DFT results

orthorhombic Y2Rh4AlGa3 (No. 38) was studied in HSEsol, where its volume equals 17.2 Å³/atom.

Within r2SCAN, trigonal PdAuNiSn2 (No. 156) (under biaxial strain of -0.5% in the (10-10) plane) is found to have a volume of 18.3 Å³/atom.

LiGeP (P3m1) was studied in SCAN, where its volume equals 19.1 Å³/atom.

Within GFN1-xTB (tight binding), tetragonal Al5As4Sb (No. 82) (uniaxial [001] strain of +1.6%) is found to have a volume of 22.4 Å³/atom.

Within r2SCAN, rhombohedral NiPtF6 (No. 148) (under biaxial strain of +1.5% in the (10-10) plane) is found to have a volume of 12.1 Å³/atom. Experiment gives unstrained NiPtF6 (R-3) a volume of 12.00 Å³/atom (diffraction).

tetragonal HfPdNi (No. 107) was studied in r2SCAN, where its volume equals 15.4 Å³/atom.

Sr2IrO3 (Immm) was studied in SevenNet-0 (machine-learned potential), where its volume equals 15.6 Å³/atom.

TiMo3S5Te3 (P3m1) was studied in rVV10, where its volume equals 21.5 Å³/atom.